DFT results

SevenNet-l3i5 (machine-learned potential) gives Rb2TeO2F4 (C2/m) a ΔEf of -2.09 eV/atom.

GGA-PBEsol gives Bi substituting for Te (site 4 of 4) in Cd5HgS2Te4 (P3m1) (1 in 12) (remark: doubtful: the moment doesn't fit the electron count, so bands are partly filled on this k-mesh) a total magnetic moment per cell of 0.557 Bohr magnetons and a maximum spin magnetic moment on a single atom of 0.102 Bohr magnetons.

LDA gives the KScS₂ (11-20) surface (R-3m) (film thickness 5.7 Å) an ionization potential of 4.49 eV.

PET-MAD-S 1.6+D3(BJ) (machine-learned potential) predicts that the (100) surface of Mg2ZnS2Se (Cmc21) (6.0 Å film) has a surface formation energy of 0.80 J/m2.

HISS gives the (110) surface of half-Heusler VRuSb (F-43m) (12.7 Å film) an ionization potential of 4.78 eV.

rVV10 gives a 2D sheet of PtSSe (Pm) (1L) an energy of cleavage of 0.49 J/m2.

HSE12s gives the RhPd₃ (100) surface (I4/mmm) (film thickness 3.9 Å) a net magnetic moment μ of 0.77 μB per atom.

WC gives the ScSbTe (100) surface (I4/mmm) (film thickness 6.2 Å) (remark: doubtful: it includes the strain energy of another functional's geometry) a surface formation energy of 0.88 J/m2.

r2SCAN+D3(BJ) gives a 2D sheet of ordered Sb₂S₁.₅Te₁.₅ (P2/m) (2L) (remark: doubtful: the cells may differ in a second way, such as a distortion that only some of them made, so their differences needn't come from the stated change) an electron affinity χ of 4.79 eV.

GGA-PBEsol predicts that scandium tantalate (I4₁/a) has a ΔEf of -3.23 eV/atom.

mTASK predicts that a Sn substitutional on Sb (SnSb) in SbSeCl (R-3m) (1-in-8 replacement) (remark: doubtful: the moment doesn't fit the electron count, so bands are partly filled on this k-mesh) has a computed largest energy gap near the Fermi level of 0.525 eV and a computed HOMO-LUMO gap of 0.000 eV.

optB86b-vdW gives a Cd substitutional on Al (CdAl) (next to 6 Al, 2 Mo, 2 Rh and 2 W) in WMoRhAl₅ (P4/mmm) (1-in-20 replacement) a density of electronic states g(E) within roughly 0.4 eV on either side of the Fermi level of 0.685 states/eV per atom.

r²SCAN predicts that the Sc₂Ni₆B (111) surface (Fm-3m) (film thickness 8.6 Å) has a density of electronic states g(E) within roughly 0.2 eV on either side of the Fermi level of 0.340 states/eV per atom.

HSE gives the double perovskite MgLa₂PtO₆ (010) surface (film thickness 11.3 Å) a nearest-neighbor distance averaged over all atoms of 2.063 angstrom, a slab thickness d between the centres of the outermost atoms of 10.42 angstrom and a separation of the closest pair of atoms of 1.917 angstrom.

HSE predicts that the ordered GaP₀.₂As₀.₈ (100) surface (I-4m2) (film thickness 4.0 Å) has a computed minimum direct band gap of 2.269 eV. Measurements on bulk GaP0.2As0.8 (alloy, F-43m) find a band gap of 1.65 eV (300 K, direct, electroreflectance).

GGA-PBEsol predicts that the YPo (10-10) surface (Fm-3m) (film thickness 3.8 Å) has a density of electronic states g(E) within roughly 0.2 eV on either side of the Fermi level of 1.076 states/eV per atom.

r²SCAN predicts that Rb₃RhF₆ (P-3m1) has a ΔEf of -2.58 eV/atom.

r2SCAN+rVV10 predicts that SrRuIrO₆ (P312) (remark: doubtful) has a maximum spin magnetic moment on a single atom of 1.428 Bohr magnetons.

HSE gives Ni₇As₂Te (I4/mmm) a computed E_gap of 0.00 eV.

GGA-PBEsol predicts that Ag₄Al₃ (Cm) has a density of electronic states g(E) within roughly 0.2 eV on either side of the Fermi level of 0.315 states/eV per atom.

rVV10 gives a 2D sheet of ordered W₀.₂₅Mo₀.₇₅SeTe (Cm) (1L) an electron effective mass of 0.60 m0.

HSE gives VIrO₅ (C2/c) a density of electronic states g(E) within roughly 0.4 eV on either side of the Fermi level of 0.156 states/eV per atom.

PET-MAD-S 1.6 (machine-learned potential) predicts that the Fr₂TlAlF₆ (110) surface (Fm-3m) (film thickness 9.6 Å) has a surface formation energy of 0.31 J/m2.

r2SCAN+SOC predicts that a Sn substitutional on Sb (SnSb) (site 1 of 2) in Pd₁₂InSb₃ (P4/mmm) (1-in-6 replacement) has a density of electronic states g(E) within roughly 0.4 eV on either side of the Fermi level of 0.382 states/eV per atom.

r²SCAN predicts that a neutral Pt vacancy (site 1 of 4) in WMn2Pt9 (P4/mmm) (24-atom cell) has an average outward breathing displacement of the defect's nearest neighbours of -0.061 angstrom and a maximum host-atom displacement Δr_max of 0.098 angstrom.

GGA-PBEsol gives Cd₂Zn₄SSe₅ (Cm) a ΔEf of -0.63 eV/atom.

HSE12s predicts that the LaTiGe (100) surface (P4/nmm) (film thickness 6.2 Å) (remark: doubtful: it includes the strain energy of another functional's geometry) has a surface formation energy of 1.33 J/m2.

M05 gives a H substitutional on O (HO) (next to 2 Ga and 1 Ta) in wolframite-type gallium tantalate (1-in-16 replacement) a computed largest energy gap near the Fermi level of 3.625 eV, a computed HOMO-LUMO gap of 2.134 eV, a total magnetic moment per cell of 1 Bohr magnetons and a maximum spin magnetic moment on a single atom of 0.560 Bohr magnetons. Experiment gives undoped GaTaO4 (P2/c) a band gap of 4.61 eV (powder, diffuse reflectance).

HSEsol gives an As substitutional on S (AsS) (site 1 of 3) in Ti₃InS₆ (P-3m1) (1-in-18 replacement) a density of electronic states g(E) within roughly 0.4 eV on either side of the Fermi level of 0.245 states/eV per atom.

r²SCAN predicts that VPd₃ (Pm-3m) has a net magnetic moment μ of 0.38 μB per atom.

r2SCAN+D3(BJ) gives Zr4Se3Te5 (Pm) a lattice parameter a of 6.582 angstrom, a lattice constant b of 3.908 angstrom, a c lattice constant of 13.52 angstrom, a ρ of 5.920 g/cm3, a nearest-neighbor distance averaged over all atoms of 2.772 angstrom and a conventional unit cell angle β of 90.21 deg.

GFN1-xTB (tight binding) gives SnBGe₁₀ (P1) (dopants close together) a binding energy Eb of the defect pair (negative for attraction) of -0.253 eV.